Simulation summary

Formula & Symmetry & Case & observed & Functional & Remark & Result \\
\hline
Sc3Cd2In & P4/mmm & +1.2% biaxial strain in the (100) plane & - & BEEF-vdW & - & density of states within about 0.2 eV of the Fermi level 1.061 states/eV per atom; energy relative to the unstrained cell 0.865 meV/atom; mean in-plane stress, positive in tension 0.559 GPa \\
orthorhombic Au$_2$B$_2$Sr & #70 & - & - & DFT (LDA) & - & density of states within about 0.2 eV of the Fermi level 0.380 states/eV per atom \\
tetragonal Au$_5$Ru$_4$ & #139 & - & - & DFT (LDA) & - & density of states within about 0.2 eV of the Fermi level 1.089 states/eV per atom \\
tetragonal IrPd$_2$ & #139 & under 12 GPa & - & revTPSS & - & density of states within about 0.2 eV of the Fermi level 1.634 states/eV per atom; mean Fermi velocity 3.472 10⁵ m/s \\
NiAs-type PtSn & #194 & - & - & DFT-PBEsol & - & density of states within about 0.2 eV of the Fermi level 0.366 states/eV per atom; mean Fermi velocity 9.678 10⁵ m/s \\
monoclinic CoGaGeSc$_2$ & #12 & [100] axis strained uniaxially by -1.5% & - & vdW-DF-cx & - & density of states within about 0.2 eV of the Fermi level 0.663 states/eV per atom \\
monoclinic CoScSi$_2$Ta & #12 & (010) plane strained biaxially by -1% & - & MS-B86bl & - & density of states within about 0.2 eV of the Fermi level 0.605 states/eV per atom \\
tetragonal Cu$_2$GeSb$_2$Sc$_2$Si & #115 & - & - & DFT-PBEsol & - & density of states within about 0.2 eV of the Fermi level 0.449 states/eV per atom; shear modulus (Hill average) 47.64 GPa; Young's modulus (Hill average) 121.8 GPa; elastic constant C11 153.9 GPa; elastic constant C12 70.10 GPa; elastic constant C13 67.60 GPa \\
tetragonal Al$_5$MoRh$_4$ & #123 & - & - & SCAN & - & density of states within about 0.2 eV of the Fermi level 0.397 states/eV per atom; spin polarisation near the Fermi level 24.08 %; largest spin moment on one atom 0.679 μB \\
rhombohedral MoNiO$_6$V$_2$ & #146 & - & - & DFT-r2SCAN & not the ground state & density of states within about 0.2 eV of the Fermi level 0.368 states/eV per atom; spin polarisation near the Fermi level 37.51 %; largest spin moment on one atom 1.583 μB \\
tetragonal CrPt$_4$ & #87 & fixed CrRh$_4$ cell & - & DFT (LDA) & - & density of states within about 0.2 eV of the Fermi level 1.102 states/eV per atom \\
orthorhombic Al$_4$Cu$_2$Ir & #65 & - & - & DFT-HSE06 & - & density of states within about 0.2 eV of the Fermi level 0.195 states/eV per atom; shear modulus (Hill average) 90.29 GPa; Young's modulus (Hill average) 223.8 GPa; Poisson's ratio (Hill average) 0.240; longitudinal speed of sound in a polycrystal 6.129 km/s; transverse speed of sound in a polycrystal 3.586 km/s \\
WNi8 & I4/mmm & +1.2% uniaxial strain along [100] & - & N12 & - & density of states within about 0.2 eV of the Fermi level 1.128 states/eV per atom; energy relative to the unstrained cell 1.098 meV/atom; uniaxial stress, positive in tension 2.783 GPa \\
tetragonal Ga$_3$HgIr$_4$ & #123 & - & - & DFT (LDA) & - & density of states within about 0.2 eV of the Fermi level 0.415 states/eV per atom \\
tetragonal Au$_4$Ca$_3$Sc & #123 & - & - & DFT-HSE06 & - & density of states within about 0.2 eV of the Fermi level 0.452 states/eV per atom \\
trigonal Co$_3$Fe$_2$Pt & #164 & [0001] axis strained uniaxially by +2.4% & - & r²SCAN+rVV10 & - & density of states within about 0.2 eV of the Fermi level 0.699 states/eV per atom; spin polarisation near the Fermi level -64.23 %; largest spin moment on one atom 2.924 μB \\
Ag8Cu & C2/m & - & - & DFT-PBEsol & - & density of states within about 0.2 eV of the Fermi level 0.246 states/eV per atom \\
rhombohedral Co$_2$HgRhSc$_4$ & #166 & (0001) plane strained biaxially by -2.4% & - & DFT-HSE06 & - & density of states within about 0.2 eV of the Fermi level 0.402 states/eV per atom; spin polarisation near the Fermi level -0.91 %; largest spin moment on one atom 1.777 μB \\
hexagonal FeGa$_6$Ge$_2$ & #189 & - & - & r²SCAN+SOC & - & density of states within about 0.2 eV of the Fermi level 0.318 states/eV per atom \\
orthorhombic AsGa$_4$Te$_3$ & #65 & - & - & DFT-r2SCAN & - & density of states within about 0.2 eV of the Fermi level 0.283 states/eV per atom \\
hexagonal BiLi & #194 & - & - & DFT-PBEsol & doubtful & density of states within about 0.2 eV of the Fermi level 0.377 states/eV per atom \\
tetragonal Co$_6$MoRh & #123 & - & - & OFR2 & - & density of states within about 0.2 eV of the Fermi level 1.104 states/eV per atom; spin polarisation near the Fermi level -32.58 %; largest spin moment on one atom 1.449 μB \\
cubic Si$_4$V & #229 & - & - & r²SCAN+SOC & - & density of states within about 0.2 eV of the Fermi level 0.479 states/eV per atom \\
cubic Ga$_4$Mn & #229 & - & ordered moment = 0.8 μB (cubic PtHg4 type, for Mn, 1.5 K, neutron powder diffraction) & v2-sregTM & not the ground state & density of states within about 0.2 eV of the Fermi level 0.309 states/eV per atom; spin polarisation near the Fermi level 56.84 %; largest spin moment on one atom 0.901 μB \\